Calculations on wurtz-stannite Li2CdGeS4 with DFT (r2SCAN) yield a density of 3.191 g/cm³, a mean distance to the nearest neighbour of 2.303 Å, a lattice constant a of 7.772 Å, a lattice constant b of 6.845 Å, a lattice constant c of 6.401 Å and a mean distance from the Li site to its 4 nearest neighbours of 2.422 Å. Experimentally, Li2CdGeS4 (Pmn21) has a = 7.737, b = 6.85, c = 6.369 Å (single crystal, 295 K, single-crystal X-ray diffraction, on the paper's own axes). Calculations on Mg6Cd2CN (space group P4/mmm, No. 123) with SevenNet-0 (machine-learned potential) yield a formation energy of -0.10 eV/atom. Calculations on GaScN2 (space group Cm) with DFT-PBEsol yield a mean electron effective mass of 0.35 m_e. Calculations on TaV4N5 (space group P-6m2, No. 187) with DFT-PBEsol yield a formation energy of -1.35 eV/atom. Calculations on a two-dimensional (2D) nanosheet of BiTaSe4 (+0.5% uniaxial strain in its plane, at right angles to a shortest lattice vector) with MS2 yield a density of states within about 0.2 eV of the Fermi level of 0.277 states/eV per atom. With DFT-PBE, we obtain for wurtzite cadmium monoxide (space group P63mc, No. 186) a volume of 17.1 Å³/atom. Experimentally, CdO (Fm-3m) has a volume of 12.95 Å³/atom (diffraction). Calculations on BaPbSn2O6 (space group P4/mmm, No. 123) with DFT (LDA) yield a volume of 13.5 Å³/atom. With DFT-PBEsol, we obtain for wurtzite beryllium selenide (space group P63mc, No. 186) (+3% biaxial strain in the (0001) plane, other dimensions held) (remark: without LO-TO splitting) a highest zone-center phonon frequency of 536 cm-1. Experiment gives BeSe (F-43m) a highest zone-centre phonon of 501 cm⁻¹ (film, Raman scattering). Calculations on Cd5ZnS3Se3 (space group P3m1, No. 156) (+1% biaxial strain in the (0001) plane) with PBE+D4 yield a calculated smallest direct gap of 0.670 eV. With PET-OMAD-S (machine-learned potential), we obtain for Y2PdInSn4 (space group P4/mmm, No. 123) a volume of 22.9 Å³/atom. With DFT (LDA), we obtain for WAl2 (space group Cmmm) a density of states within about 0.2 eV of the Fermi level of 0.576 states/eV per atom. With DFT-PBE, we obtain for Ti3VO8 (space group P-4m2, No. 115) (+1.5% uniaxial strain along [001]) a net magnetic moment of 0.08 μB/atom. With DFT (LDA), we obtain for xanthoconite silver orthothioarsenite (-3% uniaxial strain along [001]) a hole mass (harmonic mean over directions) of 0.839 m_e. With DFT (LDA), we obtain for Sn2SbAuTe5 (space group P3m1, No. 156) (on the lattice of Ge2SbAuTe5) a calculated band gap of 0.00 eV. Calculations on InGaN2 (space group P3m1) with PET-OMAD-S (machine-learned potential) (remark: without LO-TO splitting) yield a highest zone-center phonon frequency of 640 cm-1. With TPSS, we obtain for L12-ordered Cu3Ag (+2% biaxial strain in the (001) plane, other dimensions held) a density of states within about 0.2 eV of the Fermi level of 0.285 states/eV per atom, an energy relative to the unstrained cell of 5.487 meV/atom and a mean in-plane stress, positive in tension of 5.441 GPa.